{"formula": "RuNi₃Si₈", "sg": "R3̄m, No. 166", "xc": "MACE-MPA-0 (machine-learned potential)", "VRH shear modulus G [GPa]": 35.67, "isotropic Young's modulus in the Voigt–Reuss–Hill (VRH) scheme [GPa]": 99.51, "elastic constant C11 [GPa]": 194.0, "elastic constant C12 [GPa]": 132.0, "elastic constant C13 [GPa]": 133.6, "elastic constant C33 [GPa]": 244.4}
{"formula": "Ba₃LaAs₂", "sg": "Immm, No. 71", "xc": "MACE-MPA-0 (machine-learned potential)", "VRH shear modulus G [GPa]": 15.65, "isotropic Young's modulus in the Voigt–Reuss–Hill (VRH) scheme [GPa]": 39.76}
{"formula": "MnS", "sg": "Cmc21", "xc": "GGA-PBEsol", "VRH shear modulus G [GPa]": 13.74, "isotropic Young's modulus in the Voigt–Reuss–Hill (VRH) scheme [GPa]": 38.11, "highest spin moment of any atom [μ_B]": 3.659, "Poisson's ratio (Voigt–Reuss–Hill average)": 0.387, "longitudinal wave speed c_L in a polycrystal [km/s]": 4.462, "polycrystalline transverse sound velocity [km/s]": 1.917, "measured": "MnS (α, Fm-3m): ordered moment 5 μB (for Mn, 4.2 K)"}
{"formula": "Lu₂FeCoC₂", "sg": "Pmmm, No. 47", "xc": "PET-OMat-S (machine-learned potential)", "VRH shear modulus G [GPa]": 63.79, "isotropic Young's modulus in the Voigt–Reuss–Hill (VRH) scheme [GPa]": 166.2, "Poisson's ratio (Voigt–Reuss–Hill average)": 0.302, "longitudinal wave speed c_L in a polycrystal [km/s]": 4.886, "polycrystalline transverse sound velocity [km/s]": 2.600, "Debye temperature derived from elastic moduli [K]": 356.1}
{"formula": "Mn3Ni3Ge2", "sg": "Amm2", "xc": "PET-OMat-S (machine-learned potential)", "VRH shear modulus G [GPa]": 60.28, "isotropic Young's modulus in the Voigt–Reuss–Hill (VRH) scheme [GPa]": 148.8, "Poisson's ratio (Voigt–Reuss–Hill average)": 0.235, "longitudinal wave speed c_L in a polycrystal [km/s]": 4.512, "polycrystalline transverse sound velocity [km/s]": 2.657, "Debye temperature derived from elastic moduli [K]": 384.9}
{"formula": "carborundum", "sg": "P2₁, No. 4", "xc": "GGA-PBEsol", "VRH shear modulus G [GPa]": 88.76, "isotropic Young's modulus in the Voigt–Reuss–Hill (VRH) scheme [GPa]": 220.3, "Poisson's ratio (Voigt–Reuss–Hill average)": 0.241, "longitudinal wave speed c_L in a polycrystal [km/s]": 9.003, "polycrystalline transverse sound velocity [km/s]": 5.257, "Debye temperature derived from elastic moduli [K]": 796.1, "measured": "SiC (3C, F-43m): Debye temperature 1200 K (300 K); SiC (P63mc): Poisson's ratio 0.17 (ceramic, X-ray elastic constant from (2.0.15) plane, sintered, textured, X-ray diffraction under bending); SiC (phase not stated): shear modulus 181 GPa (ceramic, 99.99% pure), Young's modulus 410 GPa (dense ceramic), longitudinal speed of sound 12200 m/s (ceramic, ultrasonic pulse-echo), transverse speed of sound 7750 m/s (ceramic, ultrasonic pulse-echo)"}
{"formula": "HgZnS₂", "sg": "P3m1, No. 156", "xc": "Stillinger-Weber (force field)", "VRH shear modulus G [GPa]": 27.91, "isotropic Young's modulus in the Voigt–Reuss–Hill (VRH) scheme [GPa]": 75.48, "elastic constant C11 [GPa]": 129.2, "elastic constant C12 [GPa]": 66.56, "elastic constant C13 [GPa]": 61.99, "elastic constant C33 [GPa]": 126.9}
{"formula": "zinc-blende InP", "sg": "F-43m", "xc": "GFN1-xTB (tight binding)", "VRH shear modulus G [GPa]": 25.82, "isotropic Young's modulus in the Voigt–Reuss–Hill (VRH) scheme [GPa]": 68.76, "elastic constant C11 [GPa]": 91.23, "elastic constant C12 [GPa]": 56.44, "elastic constant C44 [GPa]": 33.64, "Poisson's ratio (Voigt–Reuss–Hill average)": 0.332, "measured": "shear modulus 34.3 GPa (isotropic average of measured elastic constants), Young's modulus 89 GPa, C11 101.1 GPa, C12 57.6 GPa (single crystal, 298 K), C44 45.6 GPa, Poisson's ratio 0.36"}
{"formula": "BaSrZr₂O₆", "sg": "Amm2, No. 38", "xc": "rigid-ion Morse (force field)", "remark": "doubtful", "VRH shear modulus G [GPa]": 101.7, "isotropic Young's modulus in the Voigt–Reuss–Hill (VRH) scheme [GPa]": 256.9, "Poisson's ratio (Voigt–Reuss–Hill average)": 0.263, "longitudinal wave speed c_L in a polycrystal [km/s]": 7.427, "polycrystalline transverse sound velocity [km/s]": 4.211, "Debye temperature derived from elastic moduli [K]": 570.6}
{"formula": "NaRb₃H₄", "sg": "Pmmm, No. 47", "xc": "PET-OMat-S (machine-learned potential)", "VRH shear modulus G [GPa]": 7.07, "isotropic Young's modulus in the Voigt–Reuss–Hill (VRH) scheme [GPa]": 17.97, "Poisson's ratio (Voigt–Reuss–Hill average)": 0.270, "longitudinal wave speed c_L in a polycrystal [km/s]": 3.049, "polycrystalline transverse sound velocity [km/s]": 1.710, "Debye temperature derived from elastic moduli [K]": 195.6}
{"formula": "Zr2Ti4NbN7", "sg": "R-3m", "xc": "PET-OMAD-S (machine-learned potential)", "VRH shear modulus G [GPa]": 143.9, "isotropic Young's modulus in the Voigt–Reuss–Hill (VRH) scheme [GPa]": 364.0, "elastic constant C11 [GPa]": 434.9, "elastic constant C12 [GPa]": 136.4, "elastic constant C13 [GPa]": 196.8, "elastic constant C33 [GPa]": 389.9}
{"formula": "ScGaAl6N8", "sg": "Pm", "xc": "PET-OMAD-S (machine-learned potential)", "VRH shear modulus G [GPa]": 97.81, "isotropic Young's modulus in the Voigt–Reuss–Hill (VRH) scheme [GPa]": 249.8}
{"formula": "Pb₄SSe₃", "sg": "Pmm2, No. 25", "case": "Pmm2 starting configuration", "xc": "LDA", "VRH shear modulus G [GPa]": 31.32, "isotropic Young's modulus in the Voigt–Reuss–Hill (VRH) scheme [GPa]": 79.13, "Poisson's ratio (Voigt–Reuss–Hill average)": 0.264, "longitudinal wave speed c_L in a polycrystal [km/s]": 3.364, "polycrystalline transverse sound velocity [km/s]": 1.906, "Debye temperature derived from elastic moduli [K]": 211.8}
{"formula": "TiNiSi", "sg": "F4̄3m, No. 216", "xc": "SevenNet-0+D3(BJ) (machine-learned potential)", "VRH shear modulus G [GPa]": 43.00, "isotropic Young's modulus in the Voigt–Reuss–Hill (VRH) scheme [GPa]": 118.5, "elastic constant C11 [GPa]": 228.2, "elastic constant C12 [GPa]": 129.2, "elastic constant C44 [GPa]": 39.15, "Poisson's ratio (Voigt–Reuss–Hill average)": 0.378}
{"formula": "cadmium(II) telluride", "sg": "P6₄22, No. 181", "xc": "PET-MAD-S 1.6 (machine-learned potential)", "VRH shear modulus G [GPa]": 16.55, "isotropic Young's modulus in the Voigt–Reuss–Hill (VRH) scheme [GPa]": 44.03, "Poisson's ratio (Voigt–Reuss–Hill average)": 0.330, "longitudinal wave speed c_L in a polycrystal [km/s]": 3.205, "polycrystalline transverse sound velocity [km/s]": 1.614, "Debye temperature derived from elastic moduli [K]": 170.9, "measured": "CdTe (F-43m): shear modulus 14.2 GPa, Young's modulus 36.5 GPa (polycrystal, 298 K, hot-pressed), longitudinal speed of sound 3.08 km/s; CdTe (cubic, F-43m): Debye temperature 160 K; CdTe (zincblende, F-43m): Poisson's ratio 0.41, transverse speed of sound 1.7 km/s (300 K)"}
{"formula": "layered hexagonal scandium(III) nitride", "xc": "PET-MAD-S 1.6 (machine-learned potential)", "VRH shear modulus G [GPa]": 67.18, "isotropic Young's modulus in the Voigt–Reuss–Hill (VRH) scheme [GPa]": 176.0, "Poisson's ratio (Voigt–Reuss–Hill average)": 0.310}